Computed values

1. tetragonal BeCN2 in I-4m2, #119, neutral Be vacancy (VBe): r2SCAN change of the net moment by a vacancy 2 μB
2. t-lithium iron dioxide in Pna2_1, #33: HSE06 calculated band gap 4.67 eV
3. monoclinic Rb5Ti4O6F9 in C2/c, #15: HSE06 calculated band gap 4.48 eV
4. CsYSc4Zr2N8 in R-3m: r2SCAN share of the positive part of the expansion at 300 K that modes with a negative Grüneisen parameter cancel, by r2SCAN 0.00 %
5. tetragonal CuAlTe2 (copper aluminium ditelluride) in P-4m2, #115: HSE06 calculated least direct gap 1.68 eV, calculated band gap with spin-orbit coupling 1.45 eV [experimental value: CuAlTe2 (I-42d): band gap = 2.06 eV (approximate), band gap = 2.06 eV]
6. rhombohedral FePt4Ga3 in R3, #146: r2SCAN largest atomic moment 3.48 μB, magnetisation 0.00 T, size of the spin polarisation at Fermi level 0.00 %, lead of parallel spins over the best other order -67 meV per magnetic atom
7. monoclinic AlIr2O6 in C2/m, #12, (10-1) slab: r2SCAN work function 6.20 eV
8. cubic PtSbSe in P2_13, #198: r2SCAN density 10.07 g/cm³, energy above competing phases 19 meV/atom, cohesive energy 4.05 eV/atom, states at Fermi level 0.44 per eV per atom
9. cubic SrTa2O6 (strontium metatantalate) in Fm-3m, #225, (100) slab: r2SCAN (remark: may be polar) surface energy 1.74 J/m²
10. orthorhombic InAsO4 (indium orthoarsenate) in Cmcm, #63: HSE06 calculated least direct gap 3.67 eV
11. orthorhombic Mg2PtGa3 in Cmcm, #63: r2SCAN density 7.45 g/cm³, energy above competing phases 87 meV/atom, cohesive energy 3.34 eV/atom, states at Fermi level 0.25 per eV per atom
12. orthorhombic Y2NiS in Cmcm, #63: r2SCAN volume 20.9 Å³ per atom
13. Y2Mg10CuSi in P4/nmm: r2SCAN bulk modulus 50 GPa
14. trigonal Bi2Re3O12 in P-3m1, #164: r2SCAN density 6.63 g/cm³, energy above competing phases 137 meV/atom, cohesive energy 5.12 eV/atom, states at Fermi level 0.25 per eV per atom
15. cubic BaSrAlSbO6 in F-43m, #216, O vacancy (VO): the study of a defect in HSE06 (with r2SCAN's lattice and size correction) defect's donor level by HSE06, below the conduction-band bottom 1.59 eV, distance of the anion vacancy's deepest level from a band edge, by HSE06 1.61 eV
16. cubic Cs4SnSe4 in P-43m, #215: HSE06 calculated least direct gap 2.72 eV, calculated band gap with spin-orbit coupling 2.64 eV